{"compound": "NaCa", "space_group": "P4/mmm, #123", "method": "r²SCAN", "atomic volume [Å³ per atom]": 40.2}
{"compound": "InGaSe2", "space_group": "R3m", "system": "+3.6% uniaxial strain along [11-20]", "method": "PBE+D3(BJ)", "atomic volume [Å³ per atom]": 27.0}
{"compound": "ZrTiS4", "space_group": "P-4m2, #115", "system": "at 8 GPa", "method": "GGA-PBEsol", "atomic volume [Å³ per atom]": 17.5}
{"compound": "silver indium diselenide", "space_group": "I4/mcm, #140", "method": "GGA-PBE", "atomic volume [Å³ per atom]": 24.4, "measured": "AgInSe2 (I-42d): volume 27.00 Å³/atom (diffraction)"}
{"compound": "K2NaAlF6", "space_group": "Fm-3m", "system": "-1% biaxial strain in the (111) plane", "method": "r²SCAN", "atomic volume [Å³ per atom]": 13.0, "measured": "unstrained K2NaAlF6 (Fm-3m): volume 13.36 Å³/atom (diffraction)"}
{"compound": "lanthanum copper oxysulfide", "space_group": "P4/nmm, #129", "method": "AM05", "atomic volume [Å³ per atom]": 16.4, "measured": "volume 17.00 Å³/atom (diffraction)"}
{"compound": "MoSTe", "space_group": "R3m, #160", "method": "LDA", "atomic volume [Å³ per atom]": 20.0}
{"compound": "Li6ZnO4", "space_group": "P42/nmc, #137", "method": "RPBE", "atomic volume [Å³ per atom]": 9.8}